Calculated properties

SnGeO3 [P-31m] / DFT (r2SCAN) / electron effective mass: 0.64 m_e
Na5Hf2F13 [C2/m] / DFT (r2SCAN) (remark: without LO-TO splitting) / highest zone-center phonon: 586 cm-1
Sc3B2N3 [Cmmm] / DFT (r2SCAN) / calculated band gap: 0.00 eV
Zr5Bi3Se [P6_3/mcm] / DFT (r2SCAN) / magnetic moment: 0.00 μB/atom
K3P4F3 [P2/m] / r2SCAN+rVV10 / energy above competing phases: 59 meV/atom
Cs2AgSbCl6 double perovskite / DFT (r2SCAN) / density: 3.83 g/cm³ / energy above competing phases: -11 meV/atom / cohesive energy: 2.98 eV/atom
NaCoBeH6 [P3m1] / a learned potential, which relaxed it where DFT didn't / volume, as a learned potential alone relaxes it: 9.80 Å³ per atom / formation energy, as a learned potential alone relaxes it: -0.158 eV per atom / energy above rivals, as a learned potential alone relaxes it: 5 meV per atom
Rb3TeO3F3 [R3] / hybrid DFT (HSE06) / calculated least direct gap: 4.67 eV / calculated band gap with spin-orbit coupling: 4.67 eV
KAl(CN2)2 [I4_1/acd] / hybrid DFT (HSE06) / calculated band gap: 5.46 eV
Ca3SiO [C222_1] / hybrid DFT (HSE06) / formation energy: -1.48 eV/atom
CuAsTe [Pnma] / DFT (r2SCAN) / magnetic moment: 0.00 μB/atom
Pt2GaAl3 [Immm] / r2SCAN+rVV10, for the best-conducting or the mean polarisation (remark: above a zero of ε1 at 2.38 eV that is too damped to count) / energy of the lowest plasmon for the best-conducting or the mean polarisation: 17.18 eV
Ca4Al8TeSe15 [P2] / DFT (r2SCAN) / magnetic moment: 0.00 μB/atom
FeGeSe2 [Pc] / DFT (r2SCAN) / volume: 24.1 Å³/atom
K2Se [Pnma], temperature: 300 / Boltzmann equation in PET-MAD, on a structure that the potential relaxed and DFT didn't / share of the lattice thermal conductivity that is tunnelling between modes at 300 K by the Boltzmann equation in a learned potential: 28 % / share of the heat-carrying phonons' scattering that is by four-phonon collisions at 300 K by the Boltzmann equation in a learned potential: 16 % / free path beyond which half of the heat is carried at 300 K by the Boltzmann equation in a learned potential: 4.2 nm
TaO2F [Cc] / r2SCAN+rVV10 / highest vibration at Γ, without the longitudinal shift: 1024 cm⁻¹ / strongest Raman line between 120 and 400 cm⁻¹: 330 cm⁻¹ / scattering efficiency of the strongest Raman line between 120 and 400 cm⁻¹: 46.3 10⁻⁹ per cm and steradian / scattering efficiency of all the Raman lines between 120 and 400 cm⁻¹, longitudinal ones aside: 258.0 10⁻⁹ per cm and steradian / share of the strongest Raman line between 120 and 400 cm⁻¹ in the spectrum's area: 13 %
NbO2F [Cc] / hybrid DFT (HSE06) / calculated least direct gap: 4.10 eV [experimental value: NbO2F (ReO3 type, Pm-3m): optical gap 3.1 eV (diffuse reflectance)]
Cs4HfSiP4 [C2] / DD-r2SCANH with spin-orbit coupling / excess of the least direct gap over the band gap by DD-r2SCANH: 0.00 eV
AlB2-type HfB2 / r2SCAN+rVV10 / density: 11.27 g/cm³ / energy above competing phases: -276 meV/atom / cohesive energy: 7.53 eV/atom / states at Fermi level: 0.09 per eV per atom [experimental value: density 11.19 g/cm³ (hexagonal, theoretical density), cohesive energy 7.24 eV per atom (hexagonal, atomization energy from thermochemical data at 298 K)]
RuAsO4 [Cmmm] / DFT (r2SCAN) / largest atomic moment: 0.62 μB / magnetisation: 0.00 T / size of the spin polarisation at Fermi level: 0.0 % / lead of parallel spins over the best other order: -34 meV per magnetic atom
NbON [C2/m] / DFT (r2SCAN) (remark: without LO-TO splitting) / highest zone-center phonon: 931 cm-1
CaGe2O5 [P-1] / hybrid DFT (HSE06) / calculated band gap: 4.63 eV
ThV2O6(SeO3) [Pbcm] / DFT (r2SCAN) / electronic permittivity: 4.45 / lowest optical vibration: 43 cm⁻¹ / highest vibration at Γ, with the longitudinal shift: 1036 cm⁻¹ / largest principal Born charge of V: 5.99 e / largest principal refractive index: 2.16
KCuO3 [Pm-3m] / DFT (r2SCAN) / magnetic moment: 0.41 μB/atom
Li2MgCl4 [Pmn21] / DFT-PBEsol / volume: 23.8 Å³/atom
scheelite-type NaTcO4 / rev-vdW-DF2 / volume: 13.9 Å³/atom
NIO5 [Cm] / r2SCAN+rVV10 / magnetic moment: 0.00 μB/atom
CsCrTe2 [R-3m] / DFT (r2SCAN) / density-of-states mass of the electrons: 3.24 mₑ / electron mass in the lightest direction: 0.52 mₑ / electron mass in the heaviest direction: 36.31 mₑ / electrons' distance to the next band at their edge: 0.83 eV / density-of-states mass of the holes: 1.84 mₑ / hole mass in the lightest direction: 0.60 mₑ
InSn2Br4Cl [I4/mcm] / DFT (r2SCAN) / volume: 30.9 Å³/atom
CuZn [Pnma] / PBEsol, at 300 K with vibrations / volume at 300 K with vibrations by PBEsol: 12.50 Å³ per atom [experimental value: CuZn (Pm-3m): volume 12.77 Å³/atom (diffraction)]
LiIn2Sb [P4/mmm] / DFT (r2SCAN) / formation energy: -0.19 eV/atom
RbNaGe2I6 [R3] / DFT (r2SCAN) / density: 3.95 g/cm³ / energy above competing phases: 34 meV/atom / cohesive energy: 2.51 eV/atom